Q: What does r²SCAN give for AcAl₂ [I4₁/amd]?
A: The density is 5.57 g/cm³, the energy above competing phases is 22 meV/atom, the cohesive energy is 4.02 eV/atom and the states at Fermi level is 0.67 per eV per atom.

Q: What does HSE06 give for CaAs₂O₆ [P6₃/mcm]?
A: The calculated least direct gap is 5.95 eV.

Q: What does r²SCAN give for Hf₄CN(0001) surface [R3̄m]?
A: The surface energy is 2.09 J/m2.

Q: What does r²SCAN give for Cr₃Ta₉S₁₆(101̄3) surface [P3̄m1]?
A: The surface energy is 1.08 J/m2.

Task: estimate the r²SCAN result for HfZr₂P(210) surface [P4₂/n].
Answer: surface energy 2.01 J/m2

Q: What does r²SCAN give for Li12CuZn16Sb4S32 [P2] (no spin)?
A: The energy of formation is -0.92 eV/atom.

Task: estimate the r²SCAN result for ThPt₂In [P6₃/mmc].
Answer: energy of formation -1.08 eV/atom

Task: estimate the r²SCAN result for Sm₂WC₂(113) surface [P4₂/mnm].
Answer: work function 3.44 eV

Task: estimate the r2SCAN+rVV10 result for Ta₄S₉ [Pmma].
Answer: energy of formation -1.11 eV/atom

Task: estimate the r²SCAN result for Mn11Si5 [Amm2].
Answer: volume 12.8 Å³/atom

Q: What does optB86b-vdW give for Al₇Ge₁₃Si₄Te₈ [P3m1]?
A: The energy above competing phases is 41 meV/atom and the states at Fermi level is 0.09 per eV per atom.

Task: estimate the r2SCAN+rVV10 result for CuHgBeAlTe₄ [Pc].
Answer: shear modulus 25 GPa and Young's modulus 66 GPa

Task: estimate the PBEsol result for Zr₇Pb₃C₄H₄ [P3̄m1].
Answer: density 8.17 g/cm³, energy above competing phases 30 meV/atom and states at Fermi level 0.27 per eV per atom

Task: estimate the r2SCAN+rVV10 result for AcGe₂(101̄1) surface [P6/mmm].
Answer: surface energy 0.73 J/m2

Task: estimate the r²SCAN result for CaOs₂Si₂ [I4/mmm].
Answer: volume 17.0 Å³/atom

Task: estimate the r²SCAN result for LuSeI(001) surface [Pmmn].
Answer: ionization energy 6.43 eV

Task: estimate the r2SCAN+rVV10 result for Y₅As₄Te [Immm].
Answer: volume 25.3 Å³/atom

Task: estimate the HSE06 result for WFeSi [F4̄3m].
Answer: calculated least direct gap 1.43 eV

Q: What does r²SCAN give for CdIn2GeN4 [I-42m]?
A: The density is 6.83 g/cm³, the energy above competing phases is 16 meV/atom and the cohesive energy is 3.70 eV/atom.

Q: What does a learned potential, harmonic, on a structure that the potential relaxed and DFT didn't give for BaPb₇Zr₇TcO₂₄ [R3]?
A: The lowest optical phonon at Γ (negative if imaginary) by a learned potential is -33 cm⁻¹, the highest phonon at Γ without the LO shift by a learned potential is 803 cm⁻¹, the lowest phonon among the waves that double the cell (negative if imaginary) by a learned potential is -27 cm⁻¹, the most imaginary phonon (negative, or 0 if there is none) by a learned potential is -33 cm⁻¹ and the top of the phonon spectrum by a learned potential is 803 cm⁻¹.

Q: What does PBEsol give for Ta₄W₄InSe [I4mm]?
A: The energy of formation is -0.12 eV/atom.

Q: What does r2SCAN+rVV10 give for the (100) surface of Zn2InSbTe2 [Imm2]?
A: The surface energy is 0.50 J/m2.

Task: estimate the r²SCAN result for B19 MoIr [Pmma].
Answer: volume 14.7 Å³/atom
In the lab, MoIr (Pmma) shows a volume of 14.64 Å³/atom (diffraction).

Task: estimate the r²SCAN result for Sc₂TaNb₂₀S₄₀ [P1̄] (remark: the magnetic order is undecided).
Answer: largest atomic moment 0.13 μB, magnetisation 0.01 T and size of the spin polarisation at Fermi level 1 %